## Fe₂Co₃Ni (C2/m, No. 12)
DFT-PBEsol results
longitudinal speed of sound in a polycrystal: 6.228 km/s
transverse speed of sound in a polycrystal: 3.219 km/s
elastic Debye temperature: 486.8 K

## Cd₂HgZnSe₄ (P3m1, No. 156)
PET-MAD-S 1.6+D3(BJ) (machine-learned potential) results
formation energy: -0.6 eV per atom

## α-Bi₂SeO₅, +4.5% biaxial strain in (001), no Poisson relaxation
SevenNet-l3i5+D3(BJ) (machine-learned potential) results
energy relative to the unstrained cell: 15.17 meV/atom
mean in-plane stress, positive in tension: 2.817 GPa

## HfVSi₂O₇ (C2, No. 5)
HISS results
volume: 12 Å³ per atom

## K2AuCuSe2 (C2/m)
DFT (LDA) results
calculated band gap: 1.1 eV

## MoAl5 (P6322)
DFT-r2SCAN results
volume: 15 Å³ per atom
observed: volume 15.43 Å³/atom (diffraction)

## GdGa3O6 (R3)
MACE-MPA-0 (machine-learned potential) results
formation energy: -2.3 eV per atom

## Mg₆RuIn₂ (P6̄2m, No. 189)
DFT-PBEsol results
bulk modulus: 49 GPa

## PbMg₄Se₅ (Imm2, No. 44)
DFT-PBEsol results
static dielectric constant: 9

## Si4C3Ge (P-43m), at 3 GPa
DFT-r2SCAN results
density of states within about 0.2 eV of the Fermi level: 0.118 states/eV per atom

## InZrAg (P6₃/mmc, No. 194)
PET-MAD-S 1.6 (machine-learned potential) results
lowest optical phonon at the zone centre (negative if imaginary): 51.63 cm⁻¹

## HfZr2TaN4 (P2/m)
DFT-r2SCAN results
volume: 12 Å³ per atom

## Fe3IrN (Pm-3m)
r²SCAN+rVV10 results
volume: 11 Å³ per atom

## Ti₃CN₂ (P3̄m1, No. 164)
DFT-PBEsol results
elastic constant C33: 533.2 GPa
elastic constant C44: 223.2 GPa
Drude plasma energy (mean over directions): 6.614 eV
Drude plasma energy (in the basal plane): 6.579 eV
Drude plasma energy (along c): 6.685 eV
resistivity times mean free path, ρλ (mean over directions): 7.709 10⁻¹⁶ Ω m²

## CoWF₆ (R3̄, No. 148), at the lattice parameters of MnWF₆
DFT-r2SCAN results
remark: doubtful: it relaxed to a cell whose proportions differ from the given one's by over 8%
lowest optical phonon at the zone centre (negative if imaginary): -455.6 cm⁻¹

## Mo₄Ir₃Rh (I4/mmm, No. 139)
DFT-r2SCAN results
density: 15.03 g/cm³
mean distance to the nearest neighbour: 2.746 Å
lattice constant a: 5.492 Å
lattice constant c: 7.791 Å
mean distance from Ir to its 12 nearest neighbours: 2.749 Å
mean distance from Rh to its 12 nearest neighbours: 2.749 Å

## Cd₄STe₃ (Amm2, No. 38)
MS-PBEl results
calculated band gap: 0.6 eV

## Si₇Ge₉ (P3m1, No. 156), uniaxial strain ε = +2.4% along [0001]
DFT-PBEsol results
calculated band gap: 0.0 eV

## LuScNb₂O₈ (I4̄m2, No. 119), at the lattice parameters of LuScV₂O₈
DFT-HSE06 results
lowest optical phonon at the zone centre (negative if imaginary): -84.34 cm⁻¹

## triclinic CaGe₂O₅, (100) biaxial strain, ε = +1%
DFT-HSE06 results
calculated smallest direct gap: 4.459 eV
energy relative to the unstrained cell: 2.139 meV/atom
mean in-plane stress, positive in tension: 2.961 GPa

## TiV₂ (Fd3̄m, No. 227)
PET-OMat-S (machine-learned potential) results
formation energy: 0.1 eV per atom

## CoPt₂Cu₃ (Cmcm, No. 63)
HSE12 results
calculated band gap: 0.0 eV

## Pb2Ge3 (R-3m)
DFT-HSE06 results
remark: doubtful: it includes the strain energy of another functional's geometry
formation energy: 0.2 eV per atom

## Al₂Ga₂P₂AsSb (Pmm2, No. 25)
HISS results
volume: 23 Å³ per atom

## CoNi₃Mn₂ (P3m1, No. 156)
DFT-PBEsol results
calculated band gap: 0.0 eV

## CaCuRuGe₂ (I4̄m2, No. 119)
DFT-PBEsol results
remark: without LO-TO splitting
highest zone-center phonon frequency: 261 cm⁻¹

## SrNiAuCd (R3m, No. 160), (112̄0) biaxial strain, ε = +3%
r²SCAN+SOC results
calculated band gap: 0.0 eV

## Li₂PbSe₃ (Imm2, No. 44)
DFT-r2SCAN results
lowest optical phonon at the zone centre (negative if imaginary): 44.53 cm⁻¹

## HfPt₂Si₂ (I4/mmm, No. 139)
DFT-PBEsol results
remark: without LO-TO splitting
highest zone-center phonon frequency: 561 cm⁻¹

## Pb₂Cd₂S₃Te (Cm, No. 8), uniaxial strain ε = +0.8% along [010]
PET-MAD-S 1.6 (machine-learned potential) results
volume: 26 Å³ per atom

## C54 TiSi2 (Fddd)
DFT-HSE06 results
lowest optical phonon at the zone centre (negative if imaginary): 195.2 cm⁻¹

## BaAu₂Te₂ (I4/mmm, No. 139)
TM results
volume: 27 Å³ per atom